Compound, Space group, Case, Method, Result, lab value
MgZnSnSiO6, "R3, No. 146", -, DFT-PBE, E_f -2.08 eV per atom, -
IrSi, "P2_13, No. 198", -, DFT-PBE, computed electronic gap between occupied and empty levels 0.000 eV, -
rocksalt SnSe, -, "(110) surface, 8.4 Å thick", DFT-PBE, conduction band minimum below the vacuum level 3.79 eV, "SnSe (orthorhombic (GeS-type, Pnma)): electron affinity = 4.03 eV ((100) face, photoemission plus optical absorption)"
YSc3B8, "P6/mmm, No. 191", -, DFT-PBEsol, E_f -0.81 eV per atom, -
WCo3, Pm-3m, "(111) surface, 8.3 Å film", revPBE, density of states N(E) averaged over approximately E_F ± 0.2 eV 1.032 states/eV per atom; degree of spin polarisation around E_F -50.53 %; largest on-site spin moment 0.667 μ_B, -
theta-Al2O3, C2/m, "N substituting for O (site 2 of 3), 5.56% N", HSE06@PBE, computed electronic gap between occupied and empty levels 3.546 eV; cell spin magnetic moment 1 μ_B; largest on-site spin moment 0.281 μ_B, -
InGa2Sb3, "P3m1, No. 156", "(11-20) surface, 6.6 Å thick", DFT-PBEsol, nearest-neighbor distance averaged over all atoms 2.677 Å; slab thickness between the outermost nuclei 5.225 Å; minimum atomic pair distance r_min 2.630 Å, -
ZrSSe, "P3m1, No. 156", "chlorine incorporated on the selenium sublattice (Cl_Se), 1/9 substitution", PBE+D3(BJ), ΔE_sub -0.86 eV, -